Compound	Space group	System	Functional	Remark	Result	experiment
KLaSb	Imm2, #44	at 6 GPa	r²SCAN	doubtful: the average over energy may be far from the value at the Fermi level itself, and can even change the other way	density of states within about 0.2 eV of the Fermi level 0.496 states/eV per atom	-
AcRuCoO6	P-31c, #163	-	optPBE-vdW	-	net moment 0.2 μB per atom	-
Mo7Co6	R-3m, #166	-	GGA-PBEsol	-	volume 13 Å³ per atom	-
BaLiSeF	P4/nmm	-	DD-PBE0	-	theoretical band gap 4.8 eV	-
NbVS4	C2/m, #12	-	HSEsol	-	net moment 0.3 μB per atom	-
Mn2Ga3	P-3m1, #164	-	MS2	-	net moment 0.7 μB per atom	-
Ta2Ni5Pd5	Pmmm, #47	-	GGA-PBEsol	-	density of states within about 0.4 eV of the Fermi level 0.773 states/eV per atom	-
YLu2Au3	P4/mmm, #123	-	r²SCAN	-	energy of formation -0.9 eV per atom	-
MgCdSe2	P-3m1	-	r²SCAN+SOC	-	volume 22 Å³ per atom	-
Cd6SSeTe4	P3m1, #156	-	SCAN	-	mean electron mass 0.09 electron masses	-
HfV3Co4Si4	Pm	-	WC	-	theoretical band gap 0.0 eV	-
Hf3Se4Te2	C2/m, #12	at 1.5 GPa	rev-vdW-DF2	-	density of states within about 0.2 eV of the Fermi level 0.176 states/eV per atom	-
Mn2CoAl	F-43m, #216	-0.75% biaxial strain in the (110) plane	MACE-MPA-0 (machine-learned potential)	-	volume 12 Å³ per atom	-
Ti2Ag	I4/mmm, #139	-	r²SCAN+rVV10	doubtful: it includes the strain energy of another functional's geometry	energy of formation -0.1 eV per atom	formation enthalpy -6.901 kJ/mol (powder, direct synthesis calorimetry)
Ca2AgPt3	R-3m	-	DFT-LDA	-	density of states within about 0.2 eV of the Fermi level 0.572 states/eV per atom	-
ZnSe	P4_2/mnm, #136	+1.5% biaxial strain in the (100) plane	DD-RSH-CAM	-	theoretical smallest direct gap 2.790 eV	unstrained ZnSe (F-43m): band gap 2.67 eV (300 K, direct)
FeCo4Pd	P3m1, #156	-	SCAN+rVV10	doubtful: it includes the strain energy of another functional's geometry	energy of formation 0.0 eV per atom	-
Sc6AsN5	P31m, #157	+0.5% biaxial strain in the (0001) plane	GGA-PBEsol	-	theoretical band gap 1.7 eV	-
C22H18O2	P-1, #2	-	HSE06+D3(BJ)	doubtful	hole mass (harmonic mean over directions) 3.814 m_e	-
ordered PbS0.5Se0.5	-	atomically thin sheet, +0.8% biaxial strain in its plane	HSEsol	doubtful	ionization potential 4.8 eV	-
In3AsS3	Cm, #8	-0.75% biaxial strain in the (010) plane	GGA-PBEsol	-	volume 27 Å³ per atom	-
CdGeO3	R-3c, #167	-	r²SCAN+D3(BJ)	-	mean electron mass 0.21 electron masses	-
CrIr2	C2/m, #12	-	BEEF-vdW	-	theoretical band gap 0.0 eV	-
TaSn2SSe5	P3m1, #156	-2.25% biaxial strain in the (0001) plane, other dimensions held	r²SCAN+D3(BJ)	-	mean distance to the nearest neighbour 2.619 Å; shortest distance from Sn to its first shell of neighbours 2.560 Å; longest distance from Sn to its first shell of neighbours 2.653 Å	-